When NbW3Si8 (Cmmm, orthorhombic) is calculated with WC (remark: doubtful: the k-mesh, or the interpolation on it, may be too coarse), the density of states within about 0.4 eV of the Fermi level is 0.236 states/eV per atom.
When WS2 (P63/mmc, hexagonal) (on the lattice of WSe2) is calculated with HSE06, the computed band gap is 1.12 eV. In the lab, WS2 (layered van der Waals crystal, P63/mmc) shows a band gap of 1.4 eV (300 K, ionic liquid-gated ambipolar transistor transfer curves).
We ran PBE on TiCo2PtSi4 (Pm, monoclinic) (-1% uniaxial strain along [100]) and found that its lattice constant a is 5.453 Å, its lattice constant b is 3.266 Å, its lattice constant c is 6.130 Å, its density is 7.197 g/cm³, its mean distance to the nearest neighbour is 2.347 Å and its shortest distance from Pt to its first shell of neighbours is 2.433 Å.
When SbFeO3 (R3m, rhombohedral) is calculated with LDA, the lattice constant a is 5.366 Å, the lattice constant c is 6.738 Å, the density is 6.689 g/cm³, the mean distance to the nearest neighbour is 1.927 Å, the shortest distance from O to its first shell of neighbours is 1.886 Å and the longest distance from O to its first shell of neighbours is 2.093 Å.
When a free-standing 2D crystal of CdSn3O4 (-1% uniaxial strain in its plane, at right angles to a shortest lattice vector) is calculated with LDA (remark: doubtful), the hole mass (harmonic mean over directions) is 3.304 m_e.
We ran r2SCAN on NbMoTiVO8 (Cm, monoclinic) and found that its magnetic moment is 0.26 μB per atom.
When Ga5Al3N8 (P3m1) (-1% uniaxial strain along [1-100]) is calculated with PET-MAD-S 1.6 (machine-learned potential), the volume is 11.0 Å³ per atom.
When ZnAl2 (P-3m1) (-2% biaxial strain in the (0001) plane) is calculated with PET-OMAD-S (machine-learned potential), the volume is 15.3 Å³ per atom.
We ran PBEsol on B-Nb2O5 (-1% uniaxial strain along [100]) and found that its longest distance from O to its first shell of neighbours is 2.210 Å and its mean transverse strain is 0.315 %.
We ran PBE on VO2(B) (C2/m) (+1.6% biaxial strain in the (001) plane) and found that its longest distance from O to its first shell of neighbours is 2.131 Å and its strain normal to the (001) plane is -1.552 %.
We ran PBE on La2YLuO6 (Pm, monoclinic) (-3.6% uniaxial strain along [010]) (remark: doubtful) and found that its electron effective mass is 1.30 electron masses.
When Ta2CN (P-6m2, hexagonal) (+2.4% uniaxial strain along [0001]) is calculated with PBE, the lowest optical phonon at the zone centre (negative if imaginary) is 121.1 cm⁻¹.
When CaGa5 (F-43m) is calculated with r2SCAN, the density of states at the Fermi level is 0.569 states/eV per atom.
We ran LDA on InGaPSb (Pm, monoclinic) (+0.75% biaxial strain in the (001) plane) and found that its density of states within about 0.2 eV of the Fermi level is 0.085 states/eV per atom.
We ran WC on bcc V and found that its density of states within about 0.2 eV of the Fermi level is 1.724 states/eV per atom and its mean Fermi velocity is 4.068 10⁵ m/s.
When GeTi3O8 (C2, monoclinic) is calculated with TPSS, the computed band gap is 3.65 eV.
When Mg2CdZnO4 (P3m1) (+2% biaxial strain in the (11-20) plane) is calculated with PBEsol, the computed band gap is 0.86 eV.
When Mg3Zn5O8 (P3m1) (+3% uniaxial strain along [1-100], other dimensions held) is calculated with mBJ, the computed band gap is 2.84 eV.
We ran GLLB-SC on hexagonal BN (at 4.5 GPa) and found that its electron effective mass is 0.53 electron masses.
We ran PET-OMat-S+D3(BJ) (machine-learned potential) on CuPt-ordered InP0.5As0.5 (R3m, rhombohedral) and found that its lowest optical phonon at the zone centre (negative if imaginary) is 43.40 cm⁻¹.
When W2Al2BC (Amm2, orthorhombic) is calculated with PBEsol, the formation energy is 0.15 eV per atom.
When MgZnGaAl3O8 (R3m, rhombohedral) (-0.8% biaxial strain in the (0001) plane) is calculated with PET-OMat-S (machine-learned potential), the volume is 9.9 Å³ per atom.
We ran rev-vdW-DF2 on Mo3NbS5Se3 (P3m1, trigonal) and found that its formation energy is -0.93 eV per atom.
When Cd4S2SeTe (Cm, monoclinic) (+1.5% uniaxial strain along [010]) is calculated with Stillinger-Weber (force field), the energy relative to the unstrained cell is 1.438 meV/atom and the uniaxial stress, positive in tension is 1.103 GPa.